First-principles data

According to DFT (r2SCAN), ordered GaAs0.6Sb0.4 [R3m, no. 160] has a length of lattice vector a of 4.145 Å, a c lattice constant of 50.76 Å, a ρ of 5.389 g/cc and a mean nearest-neighbor separation of 2.492 Å.
At the BEEF-vdW level, tungsten ruthenium silicide (WRuSi2) [P-6m2, no. 187] (remark: without LO-TO splitting) shows a highest-frequency Γ mode without LO–TO splitting of 425 1/cm.
According to DFT-PBEsol, Sc6NiRu2Ir3 intermetallic [C2/m, no. 12] has an atomic volume of 15.9 Å³/atom.
According to DFT (r2SCAN), Sc3YAl2N6 [P-3m1] (remark: without LO-TO splitting) has a highest-frequency Γ mode without LO–TO splitting of 722 1/cm.
At the DFT (LDA) level, ordered Mg0.6Zn0.2Cd0.2 [Imm2, no. 44] shows a near-Fermi-level density of states (DOS, window half-width ≈ 0.2 eV) of 0.315 states/eV per atom.
According to PET-OMAD-S (machine-learned potential), ordered Hf0.25Zr0.75Pb2 [Cm, no. 8] has a highest Γ-point phonon frequency of the simulation cell of 145.1 1/cm and a mixing energy relative to ZrPb2 and HfPb2 in the Cmcm structure of 0.972 meV atom⁻¹.
At the PET-OMAD-S (machine-learned potential) level, MgPb3Sn2Te6 [C2/m] shows a frequency of the lowest Γ-point optical mode (negative values denote imaginary frequencies) of 28.24 1/cm.
At the DFT (LDA) level, indium aluminum tungsten oxide (InAlWO6) [P-31c, no. 163] (remark: doubtful: it includes the strain energy of another functional's geometry) shows a formation energy from the elements of -2.59 eV/atom.
At the PBEsol+DMFT level, ordered W0.5Mo0.5S2 [Cm, no. 8] shows a largest paramagnetic-state d-shell local moment at long times of 0.000 Bohr magnetons and a maximum instantaneous local moment of a d shell of 1.720 Bohr magnetons.
According to DFT (LDA), platinous sulfide (PtS) [P42/m, no. 84] ((001)-plane biaxial strain: -0.75%) has an atomic volume of 16.4 Å³/atom. Experiment gives unstrained PtS (P42/mmc) a volume of 18.36 Å³/atom (diffraction).
At the r2SCAN+rVV10 level, yttrium aluminum nitride (Y3AlN) [Pm-3m, no. 221] ((111)-plane biaxial strain: +1.6%) shows a computed band gap Eg of 0.00 eV.
According to DFT-PBEsol, AlLa2Y [P4/mmm] (on the lattice of MgLa2Y) has a near-Fermi-level density of states (DOS, window half-width ≈ 0.2 eV) of 1.506 states/eV per atom and an average electron speed at the Fermi level of 2.603 10⁵ m/s.
According to MEAM (force field), B2 CoFe ((110)-plane biaxial strain: +2.4%) has an E_strain of 16.40 meV atom⁻¹ and a half-trace of the in-plane stress tensor (compression negative) of 8.869 GPa.
According to DFT (LDA), Nb3V2Cr [P2/m] has a computed band gap Eg of 0.00 eV.
According to SevenNet-l3i5 (machine-learned potential), Ba2F2OSe2Zn2 [I4/mmm, no. 139] has a frequency of the lowest Γ-point optical mode (negative values denote imaginary frequencies) of -37.26 1/cm.
At the hybrid DFT (HSE06) level, AlGa4N2P3 [R3m, no. 160] shows a computed band gap Eg of 0.00 eV.